PBEsol+DMFT run on iron diselenide (C2/m) finished: highest long-lived on-site d-electron moment in the paramagnetic (PM) phase = 0.166 μB, maximum instantaneous local moment of a d shell = 1.553 μB
DFT-PBEsol run on gamma-TeO2 (P212121), +2.25% shear strain between [010] and [100] finished: theoretical minimum direct energy gap = 3.003 eV; vs experiment: unstrained TeO2 (alpha-TeO2 (paratellurite), P41212): smallest direct gap = 3.79 eV (powder, diffuse reflectance spectroscopy)
DFT (r2SCAN) run on ZrV2C (Cmcm), +2.4% biaxial strain in the (010) plane finished: lattice constant a = 3.252 Å, length of lattice vector b = 9.094 Å, lattice constant c = 7.173 Å, crystallographic density D_x = 6.423 g/cc, mean NN distance = 2.313 Å, shortest C–neighbor distance in the first coordination shell = 2.232 Å
hybrid DFT (HSE06) run on In₂CuMnS₄ (Fmm2) finished: largest atomic spin magnetic moment = 4.298 μB